orthorhombic HgGeS(001) surface (space group Pmmn)
functional: r2SCAN+rVV10
remark: perhaps lowered by a distortion
surface energy: 0.3 J/m2

tetragonal Ag2MgGeTe4 (space group I-42m)
functional: r2SCAN+rVV10
bulk modulus: 45 GPa

tetragonal LaIrIn5 (space group P4/mmm)
functional: r²SCAN
volume: 24 Å³/atom

rhombohedral nickel stannate (space group R-3), Vac_{Ni}^{0}
functional: r2SCAN+U
change of the net moment by a vacancy: 4 μB

hexagonal silicon pyrophosphate (space group P63/m)
functional: r²SCAN
volume: 12 Å³/atom
experiment: SiP2O7 (P21/c): volume = 10.88 Å³/atom (diffraction)

tetragonal lithium orthothiophosphate (space group I-42m)
functional: r2SCAN+rVV10
net magnetic moment: 0.0 μB/atom

orthorhombic SrCuScTe3 (space group Cmcm)
functional: r2SCAN+rVV10
bulk modulus: 47 GPa

rhombohedral Hf2AuAl3 (space group R-3m)
functional: r²SCAN
volume: 17 Å³/atom

monoclinic ZrTi5N4 (space group C2/m), Ni_{i}
functional: r²SCAN
binding energy of one added Ni atom: -1.57 eV
volume that one added Ni atom takes up: 11.9 Å³
change of the cell's net moment with one Ni atom added: 0.00 μB

tetragonal Ta3Pd7Au2 (space group I4/mmm), C_{i}
functional: r²SCAN
binding energy of one added C atom: -1.22 eV
volume that one added C atom takes up: 8.7 Å³
change of the cell's net moment with one C atom added: 0.00 μB

triclinic Cu5Au4Al(01-1) surface (space group P-1)
functional: r²SCAN
surface energy: 1.2 J/m2

tetragonal AgCuZnSnTe4 (space group I-4), Vac_{Zn}^{0}, Zn-rich
functional: r²SCAN
formation energy: 1.5 eV